{"compound": "trigonal Hg3Be5S7Se", "space_group": "P3m1", "method": "r²SCAN", "computed smallest direct gap [eV]": 0.643}
{"compound": "rhombohedral B5PAs3Sb", "space_group": "R3m", "system": "biaxially strained by +3% in the (10-10) plane", "method": "vdW-DF3-opt1", "remark": "doubtful: the gap is so narrow that the bands may be crossed or inverted", "computed smallest direct gap [eV]": 1.238}
{"compound": "Al4CO4", "space_group": "Cmc21", "method": "HSE06", "computed smallest direct gap [eV]": 5.333, "50th-percentile optical transition energy [eV]": 10.90}
{"compound": "orthorhombic TiGeO4", "space_group": "Cmmm", "system": "constrained to the SnGeO4 lattice", "method": "PBEsol0", "computed smallest direct gap [eV]": 3.065}
{"compound": "LiAgMoO4", "space_group": "I-4", "method": "DD-RSH-CAM", "computed smallest direct gap [eV]": 6.222}
{"compound": "trigonal InBiSSe2", "space_group": "P3m1", "method": "HSE06", "computed smallest direct gap [eV]": 1.348}
{"compound": "orthorhombic ordered Hf0.25Ti0.75O2", "space_group": "Immm", "method": "r2SCAN-L", "computed smallest direct gap [eV]": 2.301}
{"compound": "chalcopyrite magnesium silicon nitride", "system": "biaxially strained by -1.2% in the (001) plane", "experiment": "MgSiN2 (Pna21): smallest direct gap = 6.35 eV (film, optical transmittance)", "method": "GGA-PBEsol", "computed smallest direct gap [eV]": 3.599}
{"compound": "orthorhombic GeS (germanium monosulfide)", "space_group": "Imm2", "experiment": "GeS (Pnma): smallest direct gap = 1.6 eV (single crystal, room-temperature absorption)", "method": "r2SCAN+rVV10", "remark": "doubtful: it relaxed to a cell whose proportions differ from the given one's by over 8%", "computed smallest direct gap [eV]": 1.442}
{"compound": "beta-cristobalite silica", "space_group": "I-42d", "system": "biaxially strained by +2.4% in the (100) plane", "experiment": "unstrained SiO2 (P42/mnm): optical gap = 8.75 eV (single crystal, 290 K, optical absorption threshold)", "method": "DD-r2SCANH", "computed smallest direct gap [eV]": 10.36}
{"compound": "triclinic HZn2PO5", "space_group": "P-1", "method": "PBEsol+D3", "computed smallest direct gap [eV]": 3.442}
{"compound": "LiNbS2", "space_group": "P-6m2", "method": "r2SCANh+SOC", "computed smallest direct gap [eV]": 1.705}
{"compound": "orthorhombic NaNCO", "space_group": "Cmcm", "system": "at 8 GPa", "method": "HSE06+D3", "computed smallest direct gap [eV]": 6.398}
{"compound": "trigonal Pb5CdSeTe5", "space_group": "P3m1", "system": "constrained to the Pb5ZnSeTe5 lattice", "method": "TPSSh", "computed smallest direct gap [eV]": 1.427}
{"compound": "Pb2HfSnO6", "space_group": "P4/mmm", "method": "GW (G0W0 from HSE06)", "computed smallest direct gap [eV]": 3.653, "50th-percentile optical transition energy [eV]": 7.552}
{"compound": "Ca2Pb", "space_group": "Pnma", "experiment": "band gap = 0.46 eV (temperature dependence of resistivity)", "method": "LAK", "remark": "doubtful: the gap is so narrow that the bands may be crossed or inverted", "computed smallest direct gap [eV]": 0.112}